ordered Hf₀.₅Zr₀.₅SiO₄ in I4̄m2, +1.2% uniaxial strain along [100] | PBE | average volume per atom 11.2 A^3/atom
ordered Hf₀.₂₅Zr₀.₂₅Ti₀.₅Si in Pm, +1.2% biaxial strain in the (001) plane | PBEsol | average volume per atom 16.1 A^3/atom
Ge₂SiW in P4̄m2 | LDA | average volume per atom 21.5 A^3/atom
O₆Pb₂SeTe in Pm | PBEsol | average volume per atom 16.2 A^3/atom
ordered Si₀.₅Ge₀.₅ in P6₃/mmc | RPBE | average volume per atom 18.7 A^3/atom
VTiCN in R3m | PET-OMAD-S (machine-learned potential) | average volume per atom 9.1 A^3/atom
Sr2ZrNbO6 in C2/m | SevenNet-0 (machine-learned potential) | average volume per atom 14.0 A^3/atom
AuLa in Pm3̄m | PBEsol | average volume per atom 25.6 A^3/atom
WMoSSe3 in P3m1 | rev-vdW-DF2 | average volume per atom 20.1 A^3/atom
Nb4Hf2C3 in C2/m | PBE | average volume per atom 14.8 A^3/atom
AuCu₅Sn₆ in P3̄m1, +1.5% biaxial strain in the (10-10) plane | PBEsol | average volume per atom 19.2 A^3/atom
WS2 in P63/mmc, +1.2% biaxial strain in the (0001) plane | GFN1-xTB (tight binding) | average volume per atom 17.4 A^3/atom; vs lab value: unstrained WS2 (P63/mmc): volume 17.68 Å³/atom (diffraction)